DFT results

formula & symmetry & system & functional & theoretical band gap [eV] & experimental value \\
\hline
GaTa$_{2}$C MAX phase & P6$_{3}$/mmc, No. 194 & (0001) biaxial strain, ε = -1% & DFT-PBEsol & 0.0 & - \\
SnSr$_{2}$Br$_{8}$ & C2/m, No. 12 & - & DFT-HSE06 & 2.0 & - \\
Hg$_{3}$Pb$_{3}$S$_{4}$Te$_{2}$ & P3m1, No. 156 & - & B3PW91 & 0.6 & - \\
PtBa$_{2}$O$_{2}$F$_{2}$ & I4/mmm, No. 139 & - & OFR2 & 0.0 & - \\
NaAuO2 & Cmcm & +3% uniaxial strain along [010] & HSE06@PBE & 2.9 & - \\
Co$_{3}$V & P6$_{3}$/mmc, No. 194 & (10$\bar{1}$0) biaxial strain, ε = -2% & DFT-HSE06 & 0.0 & - \\
Sb2Se2Te & R-3m & +1% uniaxial strain along [11-20] & DD-RSH-CAM+SOC & 0.5 & - \\
TiSn$_{2}$S$_{4}$Se$_{2}$ & P3m1, No. 156 & - & r2SCANh & 1.1 & - \\
zinc-blende magnesium telluride & - & (110) biaxial strain, ε = -0.5% & BLYP & 2.3 & unstrained MgTe (F-43m): band gap 3.6 eV \\
TaSrNO$_{2}$ & Ima2, No. 46 & (001) biaxial strain, ε = -3% & DFT-HSE06 & 1.8 & unstrained TaSrNO2 (alloy, I4/mcm): band gap 2.11 eV \\
SnCd$_{2}$SSe$_{2}$ & P$\bar{3}$m1, No. 164 & - & WC & 0.0 & - \\
Ni$_{8}$MoV & P4/m, No. 83 & under uniaxial strain of -0.8% in the [100] direction & DFT-PBEsol & 0.0 & - \\
HfSn2S6 & P-31m & - & DFT-r2SCAN & 1.0 & - \\
PdZrSc$_{2}$ & P4/mmm, No. 123 & (001) biaxial strain, ε = +1% & optB86b-vdW & 0.0 & - \\
corundum-type Ta$_{2}$Mg$_{4}$O$_{9}$ & - & (11$\bar{2}$0)-plane biaxial strain: +3%, cell clamped out of plane & r2SCAN0 & 7.0 & - \\
SnAg$_{4}$La$_{5}$ & P4/mmm, No. 123 & keeping the La$_{5}$Ag$_{4}$Al lattice & DFT-r2SCAN & 0.0 & - \\
PbSrGeSe$_{4}$ & Ama2, No. 40 & sheared by +3.6% between the [100] and [010] axes & DFT-HSE06 & 2.2 & - \\
SrP & P63/mmc & started as NiAs type & DFT-HSE06 & 0.0 & - \\
Ti$_{3}$WS$_{7}$Te & Pm, No. 6 & - & r2SCAN+rVV10 & 0.0 & - \\
Al$_{4}$PtNi$_{7}$ & Pm, No. 6 & - & DFT-HSE06 & 0.0 & - \\
Cd$_{3}$MgSSe$_{3}$ & P3m1, No. 156 & (0001)-plane biaxial strain: -4.5%, cell clamped out of plane & PBEsol+D3(BJ) & 1.0 & - \\
Co$_{8}$Fe$_{2}$WTa & P$\bar{4}$m2, No. 115 & - & DFT-PBEsol & 0.0 & - \\
SbSeI & Pnma & +0.75% biaxial strain in the (001) plane & HSE06@PBE & 2.0 & unstrained SbSeI (Pnma): optical gap 1.66 eV (single crystal, 300 K, optical transmission) \\
Cu$_{6}$CaGe$_{2}$ & P4/mmm, No. 123 & - & BLYP & 0.0 & - \\
WMgSe$_{4}$ & P2/c, No. 13 & - & DFT-PBEsol & 0.0 & - \\
LuHI$_{2}$ & P6$_{3}$/mmc, No. 194 & under uniaxial strain of -0.8% in the [11$\bar{2}$0] direction & HSE06+D3 & 3.8 & - \\
PtSSe & P63mc & - & r2SCAN+rVV10 & 0.6 & - \\
SbAsTe3 & Pm & Pm order with 67% unlike pairs & DFT-HSE06 & 0.2 & - \\
ScLuC$_{3}$N$_{6}$ & Cm, No. 8 & - & DFT-HSE06 & 3.2 & - \\
C$_{3}$F$_{6}$ & P$\bar{1}$, No. 2 & under an applied pressure of 1 GPa & DFT (LDA) & 4.8 & - \\
chalcopyrite zinc silicon phosphide & - & (110) biaxial strain, ε = -0.8% & GW (G₀W₀@r2SCAN) & 2.0 & unstrained ZnSiP2 (chalcopyrite, I-42d): band gap 2.07 eV \\
AlGa$_{2}$N$_{3}$ & Cm, No. 8 & Cm site ordering, fraction of unlike pairs = 44% & DFT-r2SCAN & 3.0 & AlGa2N3 (alloy, P63mc): band gap 4.09 eV (film, photoluminescence peak) \\